Computed values

Bi₂RaO₆ (C2/m) by HSE → calculated bandgap 2.58 eV
MgCoAs (Pnma), (110) surface, 8.4 Å film by GGA-PBEsol → calculated bandgap 0.00 eV
CaSr₄Ba (P4/mmm), (110) face, thickness t = 13.3 Å by vdW-DF3-opt2 (remark: doubtful: the cells may differ in a second way, such as a distortion that only some of them made, so their differences needn't come from the stated change) → E_vac − EF 2.75 eV
BaInP (P4/nmm) by SCAN+rVV10 → density of electronic states g(E) within roughly 0.4 eV on either side of the Fermi level 0.290 states/eV per atom
HfNi4P2 (P42/mnm), (001) surface, 8.8 Å film by r²SCAN → average nearest-neighbor distance ⟨dNN⟩ 2.276 angstrom, extent of the slab's atomic coordinates along the surface normal 7.253 angstrom, shortest nearest-neighbor distance 2.185 angstrom
MoNi6Al (P4/mmm), neutral Mo vacancy, 32-atom cell by PBEsol+DMFT → largest local d moment surviving at long times in the paramagnet 0.099 μB, largest unscreened (instantaneous) d-shell local moment 1.782 μB
Ti₅Se₄ (I4/m), P substitutional on Se, 1 out of 12 by DFT-LDA → density of electronic states g(E) within roughly 0.4 eV on either side of the Fermi level 0.826 states/eV per atom
WMoS2Se2 (Pmm2) by HSE → calculated widest DOS gap near the Fermi level EF 1.043 eV, calculated energy separation between the highest filled and lowest empty states 1.043 eV; vs experiment: WMoS2Se2 (alloy, P63/mmc): optical gap 1.74 eV (nanostructure, UV-Vis absorbance)
B2 AlPd, Nb substitutional on Pd, 1 out of 16 by r²SCAN → a 3.064 angstrom, average distance from the dopant site to its 8 nearest neighbors 2.692 angstrom, relative variation of the volume per atom 1.194 %
Cu₂Yb (P6₃/mmc), Pd substitutional on Cu (site 1 of 2), 1 out of 24 by HSE (remark: doubtful) → density of electronic states g(E) within roughly 0.4 eV on either side of the Fermi level 0.403 states/eV per atom
InMoO₄ (Cmmm), (010) face, thickness t = 13.6 Å by GAM → E_vac − EF 4.84 eV
MnCuSrSe₃ (Cmcm), (110) face, thickness t = 11.2 Å by GGA-PBEsol → density of electronic states g(E) within roughly 0.2 eV on either side of the Fermi level 0.320 states/eV per atom, near-EF spin polarization 98.51 %, maximum spin magnetic moment on a single atom 3.973 μB